First-principles data

## WMoS₃Te in P3m1, under biaxial strain of -1.5% in the (0001) plane
LDA results
calculated bandgap energy: 0.47 eV

## GeO₂ in C222₁, ε_biax = +2% in the (001) plane, all other strains zero
PET-MAD-S 1.6 (machine-learned potential) results
E_strain: 2.759 meV/atom
average in-plane normal stress (+ tensile, − compressive): 1.359 GPa

## CuAu-I ordered InGaAs2 in P-4m2
AM05 results
remark: doubtful: the k-mesh, or the interpolation on it, may be too coarse
polycrystalline shear modulus in the Voigt-Reuss-Hill approximation: 30.81 GPa
VRH Young's modulus: 78.63 GPa
elastic stiffness coefficient c11: 100.2 GPa
elastic stiffness coefficient c12: 30.55 GPa
Poisson's ratio νH in the Hill approximation: 0.276
empirical-model Hv: 4.652 GPa

## rammelsbergite (NiAs2) in Pnnm, +2.4% biaxial strain in the (001) plane, other dimensions held
SCAN results
calculated bandgap energy: 0.00 eV
experiment: unstrained NiAs2 (β, rammelsbergite, marcasite type, Pnnm): band gap = 0.05 eV (ceramic, thermal gap, approximate, from data at 400-500 K, resistivity vs temperature)

## ilmenite NaBiO3 in R-3, +1.8% shear strain between [11-20] and [1-100]
PET-OMat-S (machine-learned potential) results
E_strain: 0.565 meV/atom
σ_shear: 0.645 GPa

## CuGaSSe in Cc
PBE+D4 results
remark: doubtful: the gap is so narrow that the bands may be inverted
effective mass of electrons: 0.06 mₑ

## AgO in P4₂/mmc, under biaxial strain of +0.8% in the (001) plane
PET-OMAD-S (machine-learned potential) results
remark: without LO-TO splitting
highest optical phonon frequency at Γ: 479 cm-1

## InB7N8 in Cmm2
GFN1-xTB (tight binding) results
remark: doubtful: it relaxed to a cell whose proportions differ from the given one's by over 8%
mean atomic volume: 11.3 Å3/atom

## W₂Mo in P-3m1, under biaxial strain of -1.5% in the (0001) plane
EAM (force field) results
E_strain: 11.77 meV/atom
average in-plane normal stress (+ tensile, − compressive): -7.987 GPa

## In₃PAsSb in Cm
PET-MAD-S 1.6+D3(BJ) (machine-learned potential) results
K0: 56 GPa

## Al2CH2 in I-4m2
PBEsol results
harmonic mean of the directional hole effective masses: 0.948 mₑ

## Ti₃Mo₃Co₇ in R3m, under biaxial strain of -1.5% in the (11-20) plane
EAM (force field) results
mean atomic volume: 13.4 Å3/atom

## Cd₄HgS₂Te₃ in Cm, under biaxial strain of +2% in the (100) plane
Stillinger-Weber (force field) results
E_strain: 6.372 meV/atom
average in-plane normal stress (+ tensile, − compressive): 1.681 GPa

## BiTaO4 in P-1, at 5 GPa
PBEsol results
mean atomic volume: 12.9 Å3/atom
experiment: BiTaO4 (Pnna) at ambient pressure: volume = 13.72 Å³/atom (diffraction)

## HoMnAl₃Si in Pmma
PBE results
lattice parameter a: 7.473 Å
b lattice parameter: 4.077 Å
unit cell dimension c: 6.637 Å

## CoNi₇Al₈ in Pmmm, under biaxial strain of -0.5% in the (001) plane
EAM (force field) results
E_strain: 0.272 meV/atom
average in-plane normal stress (+ tensile, − compressive): -0.769 GPa

## HfTe₃, 2D form
WC results
remark: doubtful: the k-mesh, or the interpolation on it, may be too coarse
WF: 5.19 eV

## CoPt2Si6 in Immm
PBEsol results
DOS(EF): 0.155 states/eV per atom

## FeTe in F-43m
PBEsol results
remark: not the ground state
crystal density: 6.303 g cm⁻³
average nearest-neighbour interatomic distance: 2.504 Å
lattice parameter a: 5.782 Å
shortest Fe–X distance (X any atom): 2.504 Å
experiment: FeTe (P4/nmm): density = 6.8 g/cm³

## Cd₅Zn₃S₇Se in P3m1
PET-OMat-S (machine-learned potential) results
minimum optical phonon frequency ω_min at the Γ point (imaginary modes negative): 22.66 cm-1

## SnSi₆C₇ in R3m, uniaxial strain ∥ [0001]: -2.25%
PBEsol results
effective mass of electrons: 0.39 mₑ

## Cd₃HgZn₂Se₆ in P3m1
Stillinger-Weber (force field) results
minimum optical phonon frequency ω_min at the Γ point (imaginary modes negative): 28.86 cm-1

## PbSe in Fm-3m, 4 GPa
GFN1-xTB (tight binding) results
aggregate compressional wave velocity VP: 4.341 km s⁻¹
shear sound speed (polycrystalline): 2.325 km s⁻¹
elastic Debye temperature θD: 264.3 K
experiment: PbSe (NaCl type, Fm-3m) at ambient pressure: longitudinal speed of sound = 3220 m/s, transverse speed of sound = 1760 m/s; PbSe (rock salt, Fm-3m) at ambient pressure: Debye temperature = 153 K (ceramic, calorimetric, low-temperature heat capacity)

## SnSSe in I2₁2₁2₁
PBE+D3(BJ) results
remark: without LO-TO splitting
highest optical phonon frequency at Γ: 324 cm-1

## VCo2NiSi2 in Pmc21
LDA results
N(E) within ~0.4 eV of EF: 0.964 states/eV per atom
degree of spin polarisation around EF: 14.02 %
highest spin magnetic moment among all atomic sites: 0.962 μB

## Cd₂ZnSeTe₂ in P3m1
PBEsol results
effective mass of electrons: 0.05 mₑ

## PbSn₄S₅ in I4/mmm, uniaxial strain ∥ [001]: -2%
MACE-MPA-0 (machine-learned potential) results
mean atomic volume: 25.2 Å3/atom

## Zn₆SeS₂Te₃ in P31m
PET-OMat-S (machine-learned potential) results
remark: without LO-TO splitting
highest optical phonon frequency at Γ: 279 cm-1

## CdGeP2 in R3m
optB86b-vdW results
mean atomic volume: 23.6 Å3/atom
experiment: CdGeP2 (I-42d): volume = 22.15 Å³/atom (diffraction)

## α-ThSi2-type LaSi₂
PBEsol results
lattice parameter a: 4.278 Å
unit cell dimension c: 13.79 Å
crystal density: 5.135 g cm⁻³
average nearest-neighbour interatomic distance: 2.604 Å
experiment: a = 4.28 Å (ThSi2 type), density = 5.14 g/cm³ (X-ray)

## CaVAsBr in Pmm2
PET-OMat-S (machine-learned potential) results
formation energy per atom: -0.62 eV atom⁻¹

## MoReS4, sheet
PBEsol results
WF: 4.47 eV